{"compound": "B2 ZrCo", "space_group": "#221", "method": "r2SCAN", "remark": "not the ground state", "formation energy from the elements [eV/atom]": -0.34, "expt.": "formation enthalpy = -71.6 kJ/mol (298 K, direct synthesis calorimetry)"}
{"compound": "MgCaSeS", "space_group": "#38", "method": "LDA", "formation energy from the elements [eV/atom]": -1.73}
{"compound": "Mo5V2Ta", "space_group": "#139", "method": "HSE06", "formation energy from the elements [eV/atom]": -0.13}
{"compound": "CsLiPdH2", "space_group": "I4mm", "method": "PBEsol", "formation energy from the elements [eV/atom]": -0.21}